{"compound": "cubic spinel V2MgO4", "system": "+2% biaxial strain in the (001) plane", "measured": "V2MgO4 (Fd-3m): ordered moment = 0.47 μB (for V, the component along c, at a low temperature, by neutron diffraction, on a single crystal)", "method": "PBEsol+SOC", "remark": "not the ground state", "DOS within ~0.4 eV of E_F [states/eV per atom]": 0.615, "maximum local spin moment [Bohr magnetons]": 1.768, "largest single-atom μ_orb (magnitude) [Bohr magnetons]": 0.041}
{"compound": "tetragonal AlZn2Pt", "space_group": "P4/mmm, #123", "method": "PBEsol", "DOS within ~0.4 eV of E_F [states/eV per atom]": 0.259}
{"compound": "cubic Be4TeO3", "space_group": "P-43m, #215", "method": "LDA", "DOS within ~0.4 eV of E_F [states/eV per atom]": 0.126}
{"compound": "Zr2VGaN", "space_group": "Cmc21", "method": "r2SCAN", "DOS within ~0.4 eV of E_F [states/eV per atom]": 0.558, "maximum zone-centre phonon frequency ω_max of the modelled cell [cm^-1]": 572.7, "energy of mixing ΔE_mix (reference states: Zr3GaN and V3GaN, both in space group Cmcm) [meV per atom]": 95.24}